Simulation summary

In3BP4 [P-43m], under 1.5 GPa | HSE06@PBE | calculated E_g^dir: 1.747 eV
chalcopyrite ZnGeP2 [I-42d], +1.5% uniaxial strain along [001] | optB88-vdW | calculated E_g^dir: 0.979 eV [experiment: unstrained ZnGeP2 (I-42d): smallest direct gap = 2.39 eV (300 K, reflectance spectra)]
ordered In0.5Al0.5P [P-4m2] | HSE06@PBE | calculated E_g^dir: 2.172 eV [experiment: In0.5Al0.5P (alloy, F-43m): smallest direct gap = 2.69 eV (film, 5 K)]
GaSBr [Pmmn] | GGA-PBE | calculated E_g^dir: 1.473 eV
zinc silicon nitride [P3m1], +2.4% (0001) biaxial strain | GW (G₀W₀@PBE) | calculated E_g^dir: 1.471 eV
SrAl2HfO6 [R32] | HSE | calculated E_g^dir: 5.277 eV
InGaSe2 [I222], +2% biaxial strain in the (001) plane | HSE06@PBE | calculated E_g^dir: 0.647 eV
ordered Si0.5Ge0.5O2 [P-4m2] | r²SCAN | calculated E_g^dir: 3.869 eV
ordered Zr0.25Ti0.75O2 [Pm] | MS2 | calculated E_g^dir: 3.518 eV
Na2ThN2 [P-3], under 6 GPa | HSE06+D4 (remark: doubtful: a label or description may not fit the structure that was computed) | calculated E_g^dir: 3.136 eV
MgCd2S3 [P3m1] | GGA-PBE | calculated E_g^dir: 1.494 eV
stannous telluride, sheet, +1.5% in-plane uniaxial strain perpendicular to the shortest lattice vector | GGA-PBE (remark: doubtful: the k-points may have missed a band edge, or a crossing of bands) | calculated E_g^dir: 0.757 eV
Y2GeSiO7 [Cm], under uniaxial strain of -1.5% in the [001] direction | HSE06@PBE | calculated E_g^dir: 6.280 eV
ordered Mg0.5Zn0.5O [R-3m], -1.2% (0001) biaxial strain | GLLB-SC | calculated E_g^dir: 5.279 eV [experiment: Mg0.5Zn0.5O (alloy, P63mc): band gap = 4.5 eV (film)]
Sn3CdS4 [C2/m] | HSE06@PBE | calculated E_g^dir: 1.204 eV
LaScO3 [P3m1], at 3 GPa | WC | calculated E_g^dir: 3.845 eV [experiment: LaScO3 (Pnma) at ambient pressure: band gap = 6.0 eV (onset of optical conductivity)]
ordered Cs0.5Rb0.5BiF4 [P2/m], +1% (010) biaxial strain | r²SCAN+D4 | calculated E_g^dir: 5.139 eV
PbSrHf2O6 [P4/mmm], keeping the BaSrHf2O6 lattice | GGA-PBEsol | calculated E_g^dir: 3.131 eV
ordered Ge1.5Si1.5N4 [P-6], +0.5% (0001) biaxial strain | GGA-PBE | calculated E_g^dir: 2.894 eV
Zn3PbTe4 [P6_3mc] | HSE06@PBE | calculated E_g^dir: 1.803 eV
ordered Ba0.5Sr0.5TiO3 [P4mm], +1.6% (001) biaxial strain | GGA-PBE | calculated E_g^dir: 1.871 eV [experiment: Ba0.5Sr0.5TiO3 (alloy, Pm-3m): smallest direct gap = 3.96 eV (film, optical transmittance)]
zirconium(IV) oxide [P4_2/nmc], +2% (001) biaxial strain | HSE06@PBE | calculated E_g^dir: 5.788 eV [experiment: ZrO2 (tetragonal, P42/nmc): smallest direct gap = 5.87 eV (film, nanostructure, 5 nm layers in Al2O3 nanolaminate, Al2O3 absorption subtracted, optical transmission and reflection)]
LiBaP [P-6m2] | PBE0 | calculated E_g^dir: 2.059 eV
rock-salt LiCl [Fm-3m], at 4.5 GPa | PBE0 | calculated E_g^dir: 9.246 eV [experiment: LiCl (Fm-3m) at ambient pressure: band gap = 9.4 eV]